{"formula": "Mn4Sc2SiGeC2", "sg": "Amm2", "xc": "CHGNet 0.3.0 (machine-learned potential)", "remark": "doubtful: it relaxed to a cell whose proportions differ from the given one's by over 8%", "atomic volume [Å3/atom]": 12.8}
{"formula": "AlFe3U2", "sg": "P63/mmc", "xc": "GGA-PBEsol", "remark": "doubtful", "atomic volume [Å3/atom]": 14.2}
{"formula": "rock salt MgTe", "case": "uniaxial [001] strain of +0.5%", "xc": "CHGNet 0.3.0 (machine-learned potential)", "atomic volume [Å3/atom]": 26.9, "observed": "unstrained MgTe (P63mc): volume = 33.00 Å³/atom (diffraction)"}
{"formula": "GaCdLa", "sg": "P63/mmc", "xc": "r2SCAN+D3(BJ)", "atomic volume [Å3/atom]": 25.2}